Calculated properties

When CdHgZn3S5 (space group R3m) is calculated with PET-OMAD-S (machine-learned potential), the atomic volume is 21.4 Å3/atom.

We ran PET-MAD-S 1.6 (machine-learned potential) on Fr4Na4Te3Se (space group I4mm) (+2% uniaxial strain along [110]) and found that its atomic volume is 40.1 Å3/atom.

When inverse perovskite Ca<sub>3</sub>SnO (+0.75% biaxial strain parallel to (110)) is calculated with PBEsol, the atomic volume is 22.1 Å3/atom. In experiments on unstrained Ca3SnO (Pm-3m), the volume is 22.59 Å³/atom (diffraction).

When Ir2ZnGa (space group Fm-3m) is calculated with HSEsol, the atomic volume is 13.3 Å3/atom.

We ran rev-vdW-DF2 on Ti2NbSi2 (space group P4/mbm) (+3% uniaxial strain along [110]) and found that its atomic volume is 15.5 Å3/atom.

We ran HSE06 on Cu2HgTe2 (space group Pmmn) and found that its atomic volume is 22.3 Å3/atom.

We ran HSE12 on Zr<sub>2</sub>PtSi<sub>2</sub> (space group Immm, orthorhombic) and found that its atomic volume is 16.7 Å3/atom.

When ZrIrCu (space group Cmcm, orthorhombic) (at a pressure of 20 GPa) is calculated with r2SCAN+D3(BJ)-ATM+SOC, the atomic volume is 14.9 Å3/atom.

We ran HSE06 on YRhC<sub>2</sub> (space group Amm2, orthorhombic) (-1% axial strain in the [010] direction) and found that its atomic volume is 13.2 Å3/atom.

When MgCN<sub>2</sub> (space group R-3m, rhombohedral) (+1% biaxial strain parallel to (11-20)) is calculated with optB86b-vdW, the atomic volume is 11.0 Å3/atom.

When Cd<sub>2</sub>SiO<sub>4</sub> (space group P-3m1, trigonal) is calculated with SOGGA, the atomic volume is 13.1 Å3/atom.

When KTlSe2 (space group I4/mcm) is calculated with optB88-vdW, the atomic volume is 29.3 Å3/atom.